crystal, space group, case, method, result, lab value
Bi2SSe2, -, "free-standing 2D crystal, two layers, parallel, Se over Se", PBE+D3(BJ), lattice parameter along the a axis 4.068 Å; mean distance to the closest neighbouring atom 2.873 Å; out-of-plane distance between the outermost atoms 17.24 Å; center-to-center interlayer distance 10.38 Å, -
SnSiCS, -, "free-standing 2D crystal, two layers, parallel, Sn over Sn", PBE+D3(BJ), lattice parameter along the a axis 3.488 Å; mean distance to the closest neighbouring atom 2.011 Å; out-of-plane distance between the outermost atoms 11.15 Å; center-to-center interlayer distance 7.260 Å, -
B2 MgLi, Pm-3m, -, PBEsol, lattice parameter along the a axis 3.409 Å; ρ_calc 1.309 g/cm³; mean distance to the closest neighbouring atom 2.952 Å; average bond length from Li to its 8 closest atoms 2.952 Å, -
rhombohedral CoPt2Ni2, R3m, -, PBEsol, lattice parameter along the a axis 2.641 Å; c 31.24 Å; ρ_calc 14.95 g/cm³; mean distance to the closest neighbouring atom 2.537 Å; average bond length from Pt to its 12 closest atoms 2.632 Å, -
MnS2 (manganese disulfide), -, "free-standing 2D crystal, two layers, turned 180°, S over Mn", PBE+D3(BJ), lattice parameter along the a axis 3.289 Å; mean distance to the closest neighbouring atom 2.321 Å; out-of-plane distance between the outermost atoms 8.288 Å; center-to-center interlayer distance 5.615 Å, -
monoclinic ordered PtSSe0.5Te0.5, Pm, -, PBEsol, lattice parameter along the a axis 4.763 Å; unit-cell parameter b 3.746 Å; c 6.492 Å; ρ_calc 9.473 g/cm³; mean distance to the closest neighbouring atom 2.480 Å; cell angle beta (conventional cell) 90.10 degrees, -
β-tellurium trioxide, -, -, PBEsol, lattice parameter along the a axis 4.965 Å; c 13.13 Å; ρ_calc 6.241 g/cm³; mean distance to the closest neighbouring atom 1.934 Å; average bond length from Te to its 6 closest atoms 1.934 Å, "a = 4.908, c = 13.061 Å (diffraction), density 5.08 g/cm³ (288 to 298 K)"
tetragonal Si3GeSn2, I-4m2, -, PBEsol, lattice parameter along the a axis 4.129 Å; c 17.58 Å; ρ_calc 4.369 g/cm³; mean distance to the closest neighbouring atom 2.512 Å; average bond length from Ge to its 4 closest atoms 2.454 Å, -
HgGeSe2, -, "free-standing 2D crystal, two layers, turned 180°, Se over a hollow", rev-vdW-DF2, lattice parameter along the a axis 4.113 Å; mean distance to the closest neighbouring atom 2.625 Å; out-of-plane distance between the outermost atoms 12.38 Å; center-to-center interlayer distance 7.489 Å, -
rhombohedral ordered Cd0.5Hg0.5Se0.5Te0.5, R3m, -, PBE, lattice parameter along the a axis 4.553 Å; c 22.28 Å; ρ_calc 6.471 g/cm³; mean distance to the closest neighbouring atom 2.752 Å; average bond length from Hg to its 4 closest atoms 2.804 Å, -
trigonal VSnS4, P-3m1, -, PBE+D3(BJ), lattice parameter along the a axis 3.476 Å; c 11.24 Å; ρ_calc 4.204 g/cm³; mean distance to the closest neighbouring atom 2.471 Å; average bond length from S to its 3 closest atoms 2.471 Å, -
ScGe2SbS5, -, "free-standing 2D crystal, two layers, turned 180°, S over a deeper S", r2SCAN+rVV10, lattice parameter along the a axis 3.801 Å; mean distance to the closest neighbouring atom 2.625 Å; out-of-plane distance between the outermost atoms 27.87 Å; center-to-center interlayer distance 15.47 Å, -